Bi1 Sb3 Se1 Te5 (space group R3m), -0.75% [001] uniaxial strain
functional: PET-MAD-S 1.6+D3(BJ) (machine-learned potential)
volume: 32.2 Å³ per atom

NiAs-type MoN (space group P63/mmc), -1.5% [0001] uniaxial strain
functional: PET-OMAD-S (machine-learned potential)
volume: 9.7 Å³ per atom
observed: unstrained MoN (P63mc): volume = 10.01 Å³/atom (diffraction)